{"formula": "NbMo2VO8", "sg": "P2/m", "xc": "r2SCAN meta-GGA", "lattice constant a [Å]": 4.825, "lattice constant b [Å]": 2.798, "lattice constant c [Å]": 9.646, "density [g/cm³]": 5.914, "mean distance to the nearest neighbour [Å]": 1.958, "β of the conventional cell [°]": 90.63}
{"formula": "C6H3Cl3", "sg": "C2/c", "case": "-1.6% biaxial strain in the (001) plane", "xc": "HSE06+D3", "lattice constant a [Å]": 9.413, "lattice constant b [Å]": 11.12, "lattice constant c [Å]": 7.278, "density [g/cm³]": 1.675, "mean distance to the nearest neighbour [Å]": 1.315, "shortest distance from H to its first shell of neighbours [Å]": 1.081}
{"formula": "Tl2GeSe3", "sg": "P-1", "case": "+0.75% biaxial strain in the (001) plane", "observed": "Tl2GeSe3 (P-1): a = 6.925, b = 6.934, c = 8.771 Å (X-ray diffraction, on the paper's own axes); unstrained Tl2GeSe3 (triclinic, P-1): density 6.81 g/cm³ (X-ray density)", "xc": "r2SCAN meta-GGA", "lattice constant a [Å]": 7.053, "lattice constant b [Å]": 7.122, "lattice constant c [Å]": 8.777, "density [g/cm³]": 6.463, "mean distance to the nearest neighbour [Å]": 2.610, "shortest distance from Ge to its first shell of neighbours [Å]": 2.317}
{"formula": "orthorhombic AgCNS", "sg": "Pnnm", "case": "-2% uniaxial strain along [001]", "observed": "AgCNS (Pnnm): a = 7.043, b = 11.219, c = 4.083 Å (diffraction, on the paper's own axes); unstrained AgCNS (C2/c): density 3.746 g/cm³", "xc": "r2SCAN meta-GGA", "lattice constant a [Å]": 6.986, "lattice constant b [Å]": 11.29, "lattice constant c [Å]": 4.025, "density [g/cm³]": 3.473, "mean distance to the nearest neighbour [Å]": 1.539, "shortest distance from C to its first shell of neighbours [Å]": 1.172}
{"formula": "MoV2CrO6", "sg": "R3", "case": "ε_biax = -1.6% in the (0001) plane", "xc": "DFT (PBEsol)", "lattice constant a [Å]": 4.659, "lattice constant c [Å]": 15.03, "density [g/cm³]": 6.096, "mean distance to the nearest neighbour [Å]": 1.941, "shortest distance from Cr to its first shell of neighbours [Å]": 1.923, "longest distance from Cr to its first shell of neighbours [Å]": 1.984}
{"formula": "AlRbSe2O8", "sg": "P-3m1", "case": "at a pressure of 4 GPa", "xc": "r2SCAN meta-GGA", "lattice constant a [Å]": 5.216, "lattice constant c [Å]": 7.251, "density [g/cm³]": 3.873, "mean distance to the nearest neighbour [Å]": 1.751, "shortest distance from O to its first shell of neighbours [Å]": 1.614, "longest distance from O to its first shell of neighbours [Å]": 1.635}
{"formula": "GaTlSSe", "sg": "P3m1", "xc": "HSE06+D3", "lattice constant a [Å]": 3.833, "lattice constant c [Å]": 8.236, "density [g/cm³]": 6.103, "mean distance to the nearest neighbour [Å]": 2.518, "shortest distance from Se to its first shell of neighbours [Å]": 2.651, "longest distance from Se to its first shell of neighbours [Å]": 2.651}
{"formula": "bromine (Br)", "sg": "C2/m", "case": "at a pressure of 6 GPa", "observed": "Br2 (solid, Cmce) at ambient pressure: density 4.05 g/cm³ (solid)", "xc": "r2SCAN+D3(BJ)", "lattice constant a [Å]": 6.337, "lattice constant b [Å]": 3.566, "lattice constant c [Å]": 4.898, "density [g/cm³]": 5.192, "mean distance to the nearest neighbour [Å]": 2.340, "shortest distance from Br to its first shell of neighbours [Å]": 2.340}
{"formula": "ferrous pyrophosphate (Fe2P2O7)", "sg": "P21/c", "xc": "r2SCAN meta-GGA", "lattice constant a [Å]": 4.497, "lattice constant b [Å]": 9.897, "lattice constant c [Å]": 5.471, "density [g/cm³]": 3.927, "mean distance to the nearest neighbour [Å]": 1.610, "β of the conventional cell [°]": 97.27}
{"formula": "ZnV2O4", "sg": "R3m", "case": "spins ferromagnetic", "observed": "ZnV2O4 (spinel, Fd-3m): density 5.16 g/cm³ (X-ray density)", "xc": "DFT (PBEsol)", "lattice constant a [Å]": 5.848, "lattice constant c [Å]": 14.82, "density [g/cm³]": 5.250, "mean distance to the nearest neighbour [Å]": 1.940}
{"formula": "ZrMnY2S6", "sg": "R3", "xc": "HSE06 hybrid DFT", "lattice constant a [Å]": 6.672, "lattice constant c [Å]": 17.87, "density [g/cm³]": 3.734, "mean distance to the nearest neighbour [Å]": 2.569, "shortest distance from Zr to its first shell of neighbours [Å]": 2.524, "longest distance from Zr to its first shell of neighbours [Å]": 2.612}
{"formula": "Zn4MgS3Se2", "sg": "R3m", "xc": "HSE06 hybrid DFT", "lattice constant a [Å]": 3.948, "lattice constant c [Å]": 48.38, "density [g/cm³]": 4.119, "mean distance to the nearest neighbour [Å]": 2.394}